Nd3AgSiSe7 (P63) was studied in r2SCAN+rVV10, where its highest phonon frequency equals 456 cm-1, its highest longitudinal phonon frequency at gamma equals 452 cm-1, its mean phonon frequency equals 150 cm-1, its Debye temperature of the mean phonon frequency equals 288 K, its widest phonon gap equals 168 cm-1 and its zero point energy equals 27.9 meV/atom.

Within DFT-r2SCAN, rhombohedral MgPdO₃ (R3c, rhombohedral) (for T = 300 K) is found to have a cubic forces at classical thermal displacements percent of harmonic of 14, a four phonon percent of heat carrying phonons scattering of 2 and a tunnelling percent of conductivity of 1.

Within r2SCAN+U, triclinic MnNbO₃ (P-1, triclinic) is found to have a mean phonon frequency (Mn) of 186 cm-1, a mean phonon frequency (Nb) of 247 cm-1 and a mean phonon frequency (O) of 422 cm-1.

monoclinic Rb₃BAs₂ (C2/c, monoclinic) was studied in r2SCAN+rVV10 and r2SCAN, where its strongest infrared line equals 994 cm-1, its strongest infrared line's intensity equals 1406 km/mol, its total infrared intensity equals 1817 km/mol and its highest polar longitudinal frequency equals 1025 cm-1.

cubic CsLiMoO₄ (F-43m, cubic) was studied in DFT-r2SCAN, where its mean electronic permittivity equals 2.46. As measured, it has an electronic permittivity of 2.468 (cubic, point group -43m, single crystal, prism coupling with Sellmeier fit).

Within r2SCAN+SOC, holes in Mg2ScNbO6 (R3) is found to have a Seebeck coefficient at 300 K (doping 1e+18 per cm³) of 685 μV/K, a Seebeck coefficient at 300 K (doping 1e+19 per cm³) of 488 μV/K, a Seebeck coefficient at 300 K (doping 1e+20 per cm³) of 299 μV/K and a Seebeck coefficient at 300 K (doping 1e+21 per cm³) of 153 μV/K.

Within DFT-r2SCAN, monoclinic SrMgGe₂O₆ (C2/c, monoclinic) is found to have an electron Frohlich coupling of 2.06, an electron polaron binding of 127 meV, an electron polaron mass of 0.59 m_e and a mean longitudinal polar phonon of 60 meV.

orthorhombic Ag₂HgSnTe₂S₂ (Fmm2, orthorhombic) was studied in r2SCAN+SOC (remark: The undoped crystal's own electrons and holes change the coefficient by 10 μV/K or more up to 10¹⁹ per cm³ at 300 K, up to 10²⁰ at 600 K and up to 10²⁰ at 900 K, and the second set's often at heavier doping and lower temperature too. Those values, of which some even have their sign reversed, hang on the overlap, and on giving electrons and holes the same relaxation time. r2SCAN can close a real gap. HSE06 gives these bands a gap of 0.29 eV), where its undoped conductivity over relaxation time (300 K) equals 1.0 ×10¹⁸ per Ω m s, its undoped conductivity over relaxation time (600 K) equals 2.9 ×10¹⁸ per Ω m s and its undoped conductivity over relaxation time (900 K) equals 5.8 ×10¹⁸ per Ω m s.

triclinic Au₂InSbSe₄ (P1, triclinic) (for T = 300 K) was studied in r2SCAN+rVV10, where its frequency below which heat is carried in 100 nm grains (50%) equals 19 cm-1 and its frequency below which heat is carried in 100 nm grains (90%) equals 68 cm-1.

Within r2SCAN and r2SCAN+rVV10, rhombohedral ordered GeTe₀.₇₅Se₀.₂₅ (R3m, rhombohedral) is found to have a static permittivity of 92.

Within r2SCAN+SOC, electron carriers in cubic In₂O₃ is found to have a Seebeck coefficient at 900 K (doping 1e+18 per cm³) of -435 μV/K, a Seebeck coefficient at 900 K (doping 1e+19 per cm³) of -243 μV/K and a Seebeck coefficient at 900 K (doping 1e+20 per cm³) of -89 μV/K.

Within DFT-r2SCAN, tetragonal ZnInAlS₄ (I-4, tetragonal) is found to have a largest shear thickness coupling k2 of 2.0 %, a largest clamped film e31f of 0.24 C/m² and a largest harvesting figure of 0.73 GPa.

rhombohedral In₄SnSe₈ (R3m, rhombohedral) (for T = 300 K) was studied in r2SCAN+rVV10, where its lattice thermal conductivity equals 1.7 W/(m K), its isotopically pure lattice thermal conductivity equals 1.7 W/(m K), its lattice thermal conductivity in 100 nm grains equals 1.0 W/(m K), its lattice thermal diffusivity equals 1.1 mm²/s, its isochoric heat capacity equals 1.48 MJ/(m³ K) and its heat capacity weighted anharmonic linewidth percent of frequency equals 3.4.

Within DFT-r2SCAN, hexagonal TlGe₃TaO₉ (P-6c2, hexagonal) is found to have a largest shear thickness coupling k2 of 0.3 %, a largest clamped film e31f of 0.17 C/m² and a largest harvesting figure of 0.23 GPa.

Within r2SCAN+rVV10 and r2SCAN, CdS (R3m) is found to have a largest shear thickness coupling k2 of 6.2 %, a largest clamped film e31f of 0.46 C/m² and a largest harvesting figure of 2.5 GPa.

Within r2SCAN and r2SCAN+rVV10, hexagonal WSeS (P-6m2, hexagonal) is found to have a refractive indices for light polarised (across c) of 3.744 and a refractive indices for light polarised (along c) of 2.436.